When Zn2SSe [P-4m2] is calculated with DFT (PBEsol), the single-crystal elastic constant C33 is 97.94 GPa, the single-crystal elastic constant C44 is 43.08 GPa, the Poisson's ratio (Voigt–Reuss–Hill average) is 0.311, the longitudinal wave speed cL in a polycrystal is 4.850 km s⁻¹, the shear sound speed (polycrystalline) is 2.541 km s⁻¹ and the ΘD (elastic) is 308.2 K.

We ran DFT (PBEsol) on GaInN2 [R3m] and found that its single-crystal elastic constant C33 is 318.3 GPa, its single-crystal elastic constant C44 is 59.16 GPa, its Poisson's ratio (Voigt–Reuss–Hill average) is 0.304, its Vickers hardness predicted by an empirical model is 10.57 GPa, its longitudinal wave speed cL in a polycrystal is 6.138 km s⁻¹ and its shear sound speed (polycrystalline) is 3.256 km s⁻¹.

We ran DFT (r2SCAN) on barium hexafluorotitanate [R-3m] (same cell size and shape as BaGeF6) and found that its single-crystal elastic constant C33 is 153.1 GPa, its single-crystal elastic constant C44 is 20.10 GPa, its Poisson's ratio (Voigt–Reuss–Hill average) is 0.310, its longitudinal wave speed cL in a polycrystal is 5.090 km s⁻¹, its shear sound speed (polycrystalline) is 2.669 km s⁻¹ and its ΘD (elastic) is 370.8 K.

We ran DFT (PBEsol) on Zn2STe [P-4m2] (-1.5% (001) biaxial strain) and found that its single-crystal elastic constant C33 is 92.51 GPa, its single-crystal elastic constant C44 is 35.48 GPa, its strain energy is 3.077 meV/atom, its mean biaxial stress (tension positive) is -1.248 GPa, its Poisson's ratio (Voigt–Reuss–Hill average) is 0.317 and its longitudinal wave speed cL in a polycrystal is 4.434 km s⁻¹.

When WVSi4 [P4/mmm] is calculated with DFT (PBEsol), the single-crystal elastic constant C33 is 492.9 GPa, the single-crystal elastic constant C44 is 217.1 GPa, the Poisson's ratio (Voigt–Reuss–Hill average) is 0.171, the longitudinal wave speed cL in a polycrystal is 7.726 km s⁻¹, the shear sound speed (polycrystalline) is 4.866 km s⁻¹ and the ΘD (elastic) is 678.9 K.

When TaZr2NbN4 [P-6m2] is calculated with DFT (PBEsol), the single-crystal elastic constant C33 is 593.5 GPa, the single-crystal elastic constant C44 is 148.7 GPa, the Poisson's ratio (Voigt–Reuss–Hill average) is 0.261, the longitudinal wave speed cL in a polycrystal is 7.453 km s⁻¹, the shear sound speed (polycrystalline) is 4.240 km s⁻¹ and the ΘD (elastic) is 630.3 K.

We ran DFT (PBEsol) on B2AlN3 [P3m1] and found that its single-crystal elastic constant C33 is 781.2 GPa, its single-crystal elastic constant C44 is 143.2 GPa, its Poisson's ratio (Voigt–Reuss–Hill average) is 0.229, its Vickers hardness predicted by an empirical model is 28.72 GPa, its longitudinal wave speed cL in a polycrystal is 12.62 km s⁻¹ and its shear sound speed (polycrystalline) is 7.478 km s⁻¹.

We ran DFT (PBEsol) on NaZnAs [P4/nmm] and found that its single-crystal elastic constant C33 is 67.71 GPa, its single-crystal elastic constant C44 is 21.58 GPa, its Poisson's ratio (Voigt–Reuss–Hill average) is 0.266, its longitudinal wave speed cL in a polycrystal is 4.047 km s⁻¹, its shear sound speed (polycrystalline) is 2.286 km s⁻¹ and its ΘD (elastic) is 279.0 K.

Experimentally, CaMgC2O6 (R-3) has a C33 of 113 GPa (dolomite, 298 K), a C44 of 39.8 GPa (ultrasonic), a Poisson's ratio of 0.293 (295 K, Voigt-Reuss-Hill average of measured elastic constants), a longitudinal speed of sound of 7.372 km/s (trigonal, 298 K, Hill average of single-crystal stiffnesses, ultrasonic pulse), a transverse speed of sound of 4.16 km/s (dolomite, isotropic polycrystal average) and a Debye temperature of 602.5 K (single crystal, 298 K, from elastic constants, Hill average from single-crystal elastic constants, ultrasonic pulse). We ran DFT (PBEsol) on dolomite (CaMgC2O6) and found that its single-crystal elastic constant C33 is 110.8 GPa, its single-crystal elastic constant C44 is 41.04 GPa, its Poisson's ratio (Voigt–Reuss–Hill average) is 0.295, its longitudinal wave speed cL in a polycrystal is 7.397 km s⁻¹, its shear sound speed (polycrystalline) is 3.990 km s⁻¹ and its ΘD (elastic) is 603.1 K.

When SrAlSiH [P3m1] (-1.5% (0001) biaxial strain) is calculated with DFT (PBEsol), the single-crystal elastic constant C33 is 64.91 GPa, the single-crystal elastic constant C44 is 46.10 GPa, the strain energy is 4.841 meV/atom, the mean biaxial stress (tension positive) is -2.754 GPa, the Poisson's ratio (Voigt–Reuss–Hill average) is 0.203 and the longitudinal wave speed cL in a polycrystal is 6.033 km s⁻¹.

We ran DFT (PBEsol) on ScAl2N3 [P3m1] and found that its single-crystal elastic constant C33 is 374.2 GPa, its single-crystal elastic constant C44 is 27.94 GPa, its Poisson's ratio (Voigt–Reuss–Hill average) is 0.346, its longitudinal wave speed cL in a polycrystal is 8.782 km s⁻¹, its shear sound speed (polycrystalline) is 4.259 km s⁻¹ and its ΘD (elastic) is 627.6 K.

As measured, VSi2 (P6222) has a C33 of 422.3 GPa (experimental value quoted from Chu et al. 1996), a C44 of 135.7 GPa (experimental value quoted from Chu et al. 1996), a Poisson's ratio of 0.158 (single crystal, Hill average of measured single-crystal elastic constants), a longitudinal speed of sound of 8.76 km/s (by ultrasonic measurement), a transverse speed of sound of 5.535 km/s (ultrasonic) and a Debye temperature of 665 K (calorimetric, low-temperature specific heat). When hexagonal vanadium disilicide is calculated with DFT (PBEsol), the single-crystal elastic constant C33 is 467.4 GPa, the single-crystal elastic constant C44 is 140.0 GPa, the Poisson's ratio (Voigt–Reuss–Hill average) is 0.172, the longitudinal wave speed cL in a polycrystal is 9.144 km s⁻¹, the shear sound speed (polycrystalline) is 5.753 km s⁻¹ and the ΘD (elastic) is 813.4 K.

We ran DFT (PBEsol) on potassium hexafluoroaurate [R-3m] and found that its single-crystal elastic constant C33 is 40.41 GPa, its single-crystal elastic constant C44 is 5.84 GPa, its Poisson's ratio (Voigt–Reuss–Hill average) is 0.321, its longitudinal wave speed cL in a polycrystal is 2.390 km s⁻¹, its shear sound speed (polycrystalline) is 1.227 km s⁻¹ and its ΘD (elastic) is 164.4 K.

We ran DFT (PBEsol) on CaAl2Si2-type BaMg2As2 and found that its single-crystal elastic constant C33 is 91.50 GPa, its single-crystal elastic constant C44 is 40.64 GPa, its Poisson's ratio (Voigt–Reuss–Hill average) is 0.212, its longitudinal wave speed cL in a polycrystal is 4.761 km s⁻¹, its shear sound speed (polycrystalline) is 2.878 km s⁻¹ and its ΘD (elastic) is 318.1 K.

We ran DFT-LDA on In2GaAlSb4 [P-42m] and found that its single-crystal elastic constant C33 is 75.00 GPa, its single-crystal elastic constant C44 is 33.96 GPa, its Poisson's ratio (Voigt–Reuss–Hill average) is 0.281, its Vickers hardness predicted by an empirical model is 3.990 GPa, its longitudinal wave speed cL in a polycrystal is 3.957 km s⁻¹ and its shear sound speed (polycrystalline) is 2.186 km s⁻¹.

Measurements on GaN (P63mc) find a C33 of 398 GPa (wurtzite, single crystal, bulk), a C44 of 101 GPa (wurtzite), a Poisson's ratio of 0.23 (wurtzite), a microindentation hardness of 10.2 GPa (wurtzite), a longitudinal speed of sound of 7.799 km/s (single crystal, average of measured single-crystal elastic constants) and a transverse speed of sound of 4.444 km/s (single crystal, average of measured single-crystal elastic constants). When gallium nitride is calculated with DFT (PBEsol), the single-crystal elastic constant C33 is 383.9 GPa, the single-crystal elastic constant C44 is 91.16 GPa, the Poisson's ratio (Voigt–Reuss–Hill average) is 0.263, the Vickers hardness predicted by an empirical model is 16.14 GPa, the longitudinal wave speed cL in a polycrystal is 7.377 km s⁻¹ and the shear sound speed (polycrystalline) is 4.182 km s⁻¹.

When cooperite (platinum(II) sulfide) (+1% strain applied along the [001] axis) is calculated with DFT (PBEsol), the single-crystal elastic constant C33 is 326.9 GPa, the single-crystal elastic constant C44 is 31.26 GPa, the strain energy is 1.045 meV/atom, the axial stress under uniaxial loading (tensile positive) is 1.884 GPa, the Poisson's ratio (Voigt–Reuss–Hill average) is 0.391 and the longitudinal wave speed cL in a polycrystal is 4.337 km s⁻¹.

We ran DFT (PBEsol) on NaBiSe2 [R-3m] and found that its single-crystal elastic constant C33 is 50.08 GPa, its single-crystal elastic constant C44 is 22.46 GPa, its Poisson's ratio (Voigt–Reuss–Hill average) is 0.254, its longitudinal wave speed cL in a polycrystal is 3.309 km s⁻¹, its shear sound speed (polycrystalline) is 1.899 km s⁻¹ and its ΘD (elastic) is 210.9 K.

When InGa2PAs2 [I-4m2] is calculated with DFT (PBEsol), the single-crystal elastic constant C33 is 105.4 GPa, the single-crystal elastic constant C44 is 47.51 GPa, the Poisson's ratio (Voigt–Reuss–Hill average) is 0.267, the Vickers hardness predicted by an empirical model is 5.710 GPa, the longitudinal wave speed cL in a polycrystal is 4.815 km s⁻¹ and the shear sound speed (polycrystalline) is 2.716 km s⁻¹.

We ran DFT-LDA on BGaP2 [P-4m2] and found that its single-crystal elastic constant C33 is 238.2 GPa, its single-crystal elastic constant C44 is 105.2 GPa, its Poisson's ratio (Voigt–Reuss–Hill average) is 0.214, its Vickers hardness predicted by an empirical model is 13.17 GPa, its longitudinal wave speed cL in a polycrystal is 7.830 km s⁻¹ and its shear sound speed (polycrystalline) is 4.722 km s⁻¹.

We ran DFT (PBEsol) on AlGaN2 [R-3m] and found that its single-crystal elastic constant C33 is 591.0 GPa, its single-crystal elastic constant C44 is 148.5 GPa, its Poisson's ratio (Voigt–Reuss–Hill average) is 0.209, its longitudinal wave speed cL in a polycrystal is 9.136 km s⁻¹, its shear sound speed (polycrystalline) is 5.543 km s⁻¹ and its ΘD (elastic) is 882.0 K.

When HfTa2C3 [I4/mmm] is calculated with DFT (PBEsol), the single-crystal elastic constant C33 is 715.3 GPa, the single-crystal elastic constant C44 is 188.3 GPa, the Poisson's ratio (Voigt–Reuss–Hill average) is 0.213, the longitudinal wave speed cL in a polycrystal is 6.598 km s⁻¹, the shear sound speed (polycrystalline) is 3.985 km s⁻¹ and the ΘD (elastic) is 584.0 K.

When CoCuAl3 [P3m1] is calculated with DFT (PBEsol), the single-crystal elastic constant C33 is 292.2 GPa, the single-crystal elastic constant C44 is 85.91 GPa, the polarization-averaged intraband plasma energy is 4.723 eV, the in-plane Drude plasma frequency is 5.118 eV, the c-axis unscreened plasma energy is 3.812 eV and the (ρλ)_avg over directions is 15.30 10⁻¹⁶ Ω m².

When TaMo3N4 [P-6m2] is calculated with DFT (PBEsol), the single-crystal elastic constant C33 is 799.8 GPa, the single-crystal elastic constant C44 is 257.8 GPa, the Poisson's ratio (Voigt–Reuss–Hill average) is 0.234, the longitudinal wave speed cL in a polycrystal is 8.005 km s⁻¹, the shear sound speed (polycrystalline) is 4.717 km s⁻¹ and the ΘD (elastic) is 722.0 K.